DFT results

compound, space group, system, method, remark, result, measured
Mg14 Na1 V1, P-6m2, -, GGA-PBEsol, -, lattice constant a 6.338 Å; lattice constant c 10.24 Å; density 1.930 g/cm³; mean distance to the nearest neighbour 3.078 Å, -
ZrWAl6, C2/m, +2% biaxial strain in the (001) plane, r²SCAN, -, density of states within about 0.2 eV of the Fermi level 0.292 states/eV per atom, -
ordered YTa0.5Nb0.5O4, C2, -, MACE-MPA-0 (machine-learned potential), -, lowest optical phonon at the zone centre (negative if imaginary) 110.5 cm⁻¹, -
α-Hf, -, -, r²SCAN, -, density of states within about 0.2 eV of the Fermi level 0.719 states/eV per atom, -
Cu1 Ni2 Sn1, P3m1, -, GGA-PBEsol, -, density of states within about 0.4 eV of the Fermi level 0.594 states/eV per atom, -
ordered LiTa0.5Nb0.5O3, R-3, "(0001) biaxial strain, ε = +1%", PET-MAD-S 1.6 (machine-learned potential), -, "energy relative to the unstrained cell 1.505 meV/atom; mean in-plane stress, positive in tension 2.282 GPa", -
Ca1 In2 Si2, P4mm, -, PET-OMat-S (machine-learned potential), -, elastic constant C44 15.60 GPa; Poisson's ratio (Hill average) 0.305; longitudinal speed of sound in a polycrystal 4.203 km/s; transverse speed of sound in a polycrystal 2.227 km/s; elastic Debye temperature 242.6 K, -
Ga1 In2 Se4, -, "2D slab, ε_biax = +1.5% in plane", PBE+D3(BJ), -, density of states within about 0.2 eV of the Fermi level 0.411 states/eV per atom, -
Ge1 Si1 Ta1 Ti1, Pmmm, "+2.25% biaxial strain in (001), no Poisson relaxation", GGA-PBEsol, -, mean distance to the nearest neighbour 2.607 Å; shortest distance from Ta to its first shell of neighbours 2.647 Å; longest distance from Ta to its first shell of neighbours 2.984 Å, -
Al1 Ga1 In1 P3, Imm2, -, PET-OMAD-S (machine-learned potential), -, formation energy -0.38 eV/atom, -
ordered Hf0.75Ti0.25S2, P-4m2, -, GGA-PBE, -, formation energy -1.20 eV/atom, -
C2 Ta1 W1, C2/m, "(001) biaxial strain, ε = -2.25%", GGA-PBEsol, -, longest distance from W to its first shell of neighbours 2.301 Å; strain normal to the (001) plane 1.871 %, -
Cu3 Ru2, R-3m, "(0001) biaxial strain, ε = -1.5%", CHGNet 0.3.0 (machine-learned potential), -, volume 12.8 Å³/atom, -
Hf1 Nb1 O8 Zr2, P-4m2, -, r²SCAN, doubtful: it includes the strain energy of another functional's geometry, formation energy -3.50 eV/atom, -
ordered SrZr0.5Ti0.5O3, P4/mmm, P = 5 GPa, r²SCAN, -, calculated smallest direct gap 2.918 eV, -
As1 Ga1 Ni1, F-43m, -, GGA-PBE, -, bulk modulus 106 GPa, -
V2CN, P4/mmm, -1.6% biaxial strain in the (110) plane, PBE+D2, -, "density of states within about 0.2 eV of the Fermi level 0.634 states/eV per atom; mean Fermi velocity 4.684 10⁵ m/s; energy relative to the unstrained cell 10.68 meV/atom; mean in-plane stress, positive in tension -12.74 GPa", -
Hf1 Mo3 N6 Nb2, P-6m2, "P-6m2 ordering, 0% unlike pairs", LAK, -, density of states within about 0.4 eV of the Fermi level 0.493 states/eV per atom, -
Br1 Cl1 Co1, -, 2D slab, GGA-PBE, -, net magnetic moment 1.00 μB/atom, -
Li2ZnOSe, P4/mmm, -, r²SCAN, -, mean electron effective mass 0.21 m_e, -
Be2 Ge1 O6 Ti1, R3, -, PBEsol+U, -, calculated smallest direct gap 3.395 eV, -
N2 V1 Zr1, R-3m, lattice fixed to that of ZrTiN2, GGA-PBEsol, -, mean distance to the nearest neighbour 2.166 Å; mean distance from the V site to its 6 nearest neighbours 2.137 Å, -
cristobalite-like BAsO4, -, -, GGA-PBE, -, lattice constant a 4.588 Å; lattice constant c 6.873 Å; density 3.438 g/cm³; mean distance to the nearest neighbour 1.521 Å; shortest distance from O to its first shell of neighbours 1.481 Å; longest distance from O to its first shell of neighbours 1.481 Å, "a = 4.467, c = 6.79 Å (tetragonal), density = 3.64 g/cm³"
CaF2, Fm-3m, -, PBE+D3, without LO-TO splitting, highest zone-center phonon frequency 315 cm-1, "highest zone-centre phonon = 320 cm⁻¹ (fluorite, Raman spectroscopy)"